DFT results

According to r²SCAN, HfZrN2 [P4/mmm] has an average volume per atom of 12 Å³/atom. According to GGA-PBE, MgCu2Te2 [P-4m2] (remark: without LO-TO splitting) has a highest Γ-point phonon frequency of 247 cm⁻¹. At the PET-OMat-S (machine-learned potential) level, C2SnW [P3m1] shows an average volume per atom of 15 Å³/atom. At the r²SCAN level, pre-perovskite PbTiO3 [I4/m] (+2% biaxial strain in the (110) plane) shows an effective mass of electrons of 1.04 m_0. According to GGA-PBEsol, NiSi2Ti [P4/mmm] (+1.5% biaxial strain in the (110) plane) has an electronic DOS in a window of about ±0.2 eV centered on the Fermi energy of 0.494 states/eV per atom, an average Fermi velocity of 4.050 10⁵ m/s, a strain-induced change in total energy of 5.350 meV atom⁻¹ and a half-trace of the in-plane stress tensor (compression negative) of 4.646 GPa. At the MACE-MPA-0 (machine-learned potential) level, AlCuO6Sn2 [R3] shows a minimum optical phonon frequency ω_min at the Γ point (imaginary modes negative) of 63.63 cm⁻¹. At the SevenNet-0 (machine-learned potential) level, LiGaTi2O6 [P4/mmm] shows an average volume per atom of 11 Å³/atom. According to r²SCAN, umangite (Cu3Se2) has an electronic DOS in a window of about ±0.2 eV centered on the Fermi energy of 0.842 states/eV per atom. According to GGA-PBE, C2CaO6Sr [Pmc2_1] (+2.25% biaxial strain in the (001) plane, other dimensions held) has a strain-induced change in total energy of 5.386 meV atom⁻¹ and a half-trace of the in-plane stress tensor (compression negative) of 3.270 GPa. According to GGA-PBE, zinc metasilicate (ZnSiO3) [C2/m] has a minimum optical phonon frequency ω_min at the Γ point (imaginary modes negative) of 104.6 cm⁻¹. According to TPSS, In3Na5O4 [Pmm2] (remark: doubtful: it includes the strain energy of another functional's geometry) has a formation enthalpy of -1.0 eV atom⁻¹. According to HSE06@PBE, stannous fluoride (SnF2) [P4_2/mnm] has a calculated bandgap energy of 3.7 eV. At the PBE0@PBE level, ordered WS1.5Se0.5 [Cm] shows a calculated bandgap energy of 2.0 eV. According to SevenNet-0 (machine-learned potential), CsCl-type MnZn (remark: not the ground state) has a bulk modulus K of 73 GPa. In the lab, unstrained SiO2 (P6222) shows a volume of 13.23 Å³/atom (diffraction). According to GGA-PBEsol, β-quartz silica (-0.5% biaxial strain in the (0001) plane) has an average volume per atom of 14 Å³/atom. At the PET-OMat-S (machine-learned potential) level, Hg2ZnS2Se [Imm2] shows a formation enthalpy of -0.3 eV atom⁻¹. According to PW91, delafossite copper indium oxide [R-3m] (+2.25% biaxial strain in the (11-20) plane) has a minimum optical phonon frequency ω_min at the Γ point (imaginary modes negative) of 119.2 cm⁻¹. According to GFN1-xTB (tight binding), an isolated sheet of NbS2Se2W (+0.8% biaxial strain in its plane) has an electronic DOS in a window of about ±0.2 eV centered on the Fermi energy of 0.786 states/eV per atom, a strain-induced change in total energy of 1.393 meV atom⁻¹ and an avg. in-plane σ_2D (tension > 0) of 0.710 N/m. According to r²SCAN, Th3Al2 [P4/mbm] (+1.5% biaxial strain in the (001) plane) (remark: without LO-TO splitting) has a highest Γ-point phonon frequency of 300 cm⁻¹. At the GGA-PBE level, GeO3Ti [Amm2] (remark: without LO-TO splitting) shows a highest Γ-point phonon frequency of 671 cm⁻¹. At the HSE level, a sheet of TiS2 (on the lattice of ZrS2) shows a calculated E_g (direct) of 1.537 eV. At the rev-vdW-DF2 level, actinium chloride (AcCl3) [P6_3/m] (on the lattice of AcBr3) shows a calculated bandgap energy of 5.0 eV. According to GGA-PBEsol, CoCu2 [P-3m1] has an electronic DOS in a window of about ±0.2 eV centered on the Fermi energy of 0.784 states/eV per atom, an average Fermi velocity of 3.870 10⁵ m/s, a spin polarisation in the vicinity of the Fermi level of -54.38 %, a maximum site-projected spin moment of 1.462 μB, an unscreened plasma energy averaged over polarisation directions of 6.580 eV and a ħω_p,ab of 6.671 eV. Measurements on unstrained V2O3 (R-3c) find a density of 4.87 g/cm³ (293 K). According to GGA-PBEsol, vanadium(III) oxide (V2O3) [R-3m] (+0.8% biaxial strain in the (0001) plane) has a lattice constant a of 6.072 Å, a cell length c of 8.533 Å, a calculated density of 2.740 g/cm³, a mean nearest-neighbour distance of 1.773 Å, a shortest V–neighbor distance in the first coordination shell of 1.773 Å and a d_max from V to its first coordination shell of 1.773 Å.